{"compound": "Rb2CdNiF6", "space_group": "Fm-3m", "system": "neutral Rb vacancy, 30-atom cell", "method": "DFT (PBEsol)", "remark": "not the ground state", "net spin magnetic moment per cell [μB]": 7, "maximum atom-resolved spin moment [μB]": 1.851}
{"compound": "TaW4Mo3", "space_group": "Pmmm", "system": "Re substitutional on Mo (site 1 of 2), on 1 of 12 sublattice sites", "method": "r2SCAN meta-GGA", "unit cell dimension a [angstrom]": 3.171, "b [angstrom]": 4.490, "lattice parameter c [angstrom]": 8.987, "average distance from the impurity site to the 8 nearest atoms [angstrom]": 2.728, "relative change in volume per atom [%]": -0.151}
{"compound": "Ta2NbMo8(001) surface", "space_group": "C2/m", "system": "6.8 Å thin film", "method": "HSE06 hybrid DFT", "remark": "doubtful: it includes the strain energy of another functional's geometry", "surface energy γ [J/m²]": 3.56}
{"compound": "Fe2NiGa", "space_group": "F-43m", "method": "DFT (PBEsol)", "total magnetic moment per atom [μ_B/atom]": 1.19, "measured": "saturation moment per atom 1.222 μB (inverse Heusler, Hg2CuTi type, SQUID magnetometry)"}
{"compound": "Li2TlI3", "space_group": "P-4m2", "method": "r2SCAN meta-GGA", "average electron effective mass [m_0]": 0.48}
{"compound": "TiTe5", "space_group": "Cmcm", "system": "sheet, 1 layer", "method": "rVV10", "mean density of states in a window of roughly ±0.2 eV centred on EF [states/eV per atom]": 0.132}
{"compound": "MgPbF6(11-20) surface", "space_group": "R-3", "system": "5.3 Å thin film", "method": "r2SCAN+SOC", "remark": "doubtful: it includes the strain energy of another functional's geometry", "surface energy γ [J/m²]": 0.62}
{"compound": "phi-AgIn2", "space_group": "I4/mcm", "method": "WC", "mean density of states in a window of roughly ±0.4 eV centred on EF [states/eV per atom]": 0.402}
{"compound": "ZrNiSi(11-20) surface", "space_group": "P6_3mc", "system": "6.0 Å thin film", "method": "HSE06 hybrid DFT", "remark": "doubtful: the cells may differ in a second way, such as a distortion that only some of them made, so their differences needn't come from the stated change", "electron work function [eV]": 4.29}
{"compound": "IrCo2NiAl4", "space_group": "R-3m", "system": "Ge substitutional on Al (next to 6 Al, 4 Co, 3 Ir and 1 Ni), on 1 of 16 sublattice sites", "method": "DFT-LDA", "remark": "doubtful: it includes the strain energy of another functional's geometry", "substitutional energy [eV]": 1.28}
{"compound": "Sr3Ni3Ga4", "space_group": "R3m", "system": "neutral interstitial O atom, 30-site supercell, all Δμ = 0 relative to the elemental phases", "method": "vdW-DF-cx", "remark": "doubtful: it includes the strain energy of another functional's geometry", "energy of formation [eV]": -3.85}
{"compound": "TaSn", "system": "slab model of the (001) surface, t ≈ 11 Å, outermost Sn atoms replaced with Pb", "method": "DFT (PBEsol)", "mean density of states in a window of roughly ±0.2 eV centred on EF [states/eV per atom]": 0.488}